| formula | symmetry | system | theory | remark | magnetic moment [μB per atom] | measured |
|---|---|---|---|---|---|---|
| Ni | P63/mmc | started as P63/mmc | LDA | - | 0.59 | Ni (Fm-3m): saturation moment per atom 0.6 μB (bulk) |
| ScAu2FeO4 | C2/m | +1% biaxial strain in the (001) plane | PBEsol | - | 0.00 | - |
| ordered CoW0.5Mo0.5O4 | P2 | - | HSE06 | - | 0.50 | - |
| FeTaP2I2 | P-6m2 | -0.8% biaxial strain in the (0001) plane | vdW-DF-cx | - | 0.20 | - |
| TiVO4 | Pc | - | PBE | - | 0.17 | - |
| IrFeCTe | Pmn2_1 | - | PBE | - | 0.00 | - |
| Co3O4 (cobaltosic oxide) | Fd-3m | - | PBE | - | 0.00 | - |
| CaFeF4 | I4/mcm | - | rSCAN | - | 0.67 | - |
| Fe2OF3 | Cmcm | -1% biaxial strain in the (001) plane | PBE | not the ground state | 1.50 | - |
| MnZnAl4Te8 | C2 | -0.5% biaxial strain in the (001) plane | PBEsol | - | 0.36 | - |
| CuCr2Se4 | Fd-3m | +1.6% uniaxial strain along [001] | PBE | - | 0.74 | unstrained CuCr2Se4 (Fd-3m): saturation moment per atom 0.68 μB (5 K, magnetometry) |
| CeB6 (cerium hexaboride) | Pm-3m | +1% uniaxial strain along [111], other dimensions held | PBEsol+D3(BJ) | - | 0.09 | - |
| CaRuO3 (calcium ruthenium trioxide) | I4/mcm | - | PBEsol | - | 0.07 | - |
| MnFeNi2 | Pmmm | +2% biaxial strain in the (001) plane | AM05 | - | 0.00 | - |
| FePtNi6 | Cmcm | - | PBE | - | 0.89 | - |
| CoTiF6 | Fm-3m | -4.5% biaxial strain in the (001) plane, other dimensions held | PBEsol | not the ground state | 0.38 | - |